Calculated properties

With PBE+D3(BJ), we obtain for ordered W0.5Mo0.5Se2 in P-6m2, hexagonal (+0.5% biaxial strain in the (0001) plane) a theoretical minimum vertical band gap of 1.280 eV. In experiments on unstrained W0.5Mo0.5Se2 (alloy, P63/mmc), the smallest direct gap is 1.56 eV (optical absorption at room temperature).
With DFT-PBEsol, we obtain for ordered In0.5Al0.5P0.5As0.5 in Pm, monoclinic (-1.5% uniaxial strain along [010]) a hole effective mass (harmonic mean over directions) of 0.181 m_e, an E_strain of 1.716 meV atom⁻¹ and a uniaxial stress (tension positive) of -1.463 GPa.